Computed values

| crystal | space group | system | measured | functional | remark | result |
|---|---|---|---|---|---|---|
| ordered Ba0.5Ca0.5AuAg | P-3m1 | - | - | MS-B86bl | - | electronic density of states near the Fermi level (within about 0.2 eV) 0.308 states/eV per atom |
| ordered Nb0.5Ta0.5Al | Cmmm | - | - | GGA-PBEsol | without LO-TO splitting | ω_max(Γ) 336 1/cm |
| YSF | Pnma | - | YSF (P63/mmc): volume = 19.88 Å³/atom (diffraction) | GGA-PBEsol | - | V/N 20.0 A^3/atom |
| AuInSn2 | P4/mmm | - | - | HSE | doubtful: it includes the strain energy of another functional's geometry | formation energy from the elements 0.02 eV atom⁻¹ |
| SrInN | P4/nmm | - | - | LDA | - | electronic density of states near the Fermi level (within about 0.2 eV) 0.171 states/eV per atom; shear modulus (VRH average) 47.87 GPa; isotropic Young's modulus in the Voigt–Reuss–Hill (VRH) scheme 118.0 GPa; elastic constant C11 122.6 GPa; elastic constant C12 46.58 GPa; elastic constant C13 38.66 GPa |
| BaIn2Ga2 | I4/mmm | 4 GPa | - | r²SCAN | - | relative change in volume ΔV/V_0 -6.869 % |
| ordered Sc0.5In0.5N | P4/nmm | - | - | r2SCAN+D3(BJ) | - | electron effective mass 0.34 m_e |
| ordered W1.5Mo0.5Co | Fmm2 | - | - | PET-OMat-S (machine-learned potential) | - | shear modulus (VRH average) 109.1 GPa; isotropic Young's modulus in the Voigt–Reuss–Hill (VRH) scheme 287.8 GPa; Poisson's ratio (Hill) 0.319; speed of sound (longitudinal, polycrystalline) 5.237 km s⁻¹; polycrystalline shear wave velocity 2.698 km s⁻¹; elastic Debye temperature θ_D 372.0 K |
| hexagonal-diamond Ge | - | under +4.5% shear between [0001] and [11-20] | unstrained Ge (4-layer polytype, P63/mmc): highest zone-centre phonon = 299 cm⁻¹ (powder, Raman) | GGA-PBEsol | without LO-TO splitting | ω_max(Γ) 289 1/cm |
| CdHgZn2Se4 | P3m1 | - | - | TM | - | V/N 25.4 A^3/atom |
| MgAlIn2 | I-4m2 | -3% biaxial strain in the (001) plane | - | r²SCAN | - | lowest zone-center optical phonon frequency (negative if imaginary) 77.65 1/cm |
| MgAuIn | F-43m | - | - | LDA | - | elastic constant C44 24.19 GPa; Poisson's ratio (Hill) 0.369; speed of sound (longitudinal, polycrystalline) 3.576 km s⁻¹; polycrystalline shear wave velocity 1.630 km s⁻¹; elastic Debye temperature θ_D 197.0 K |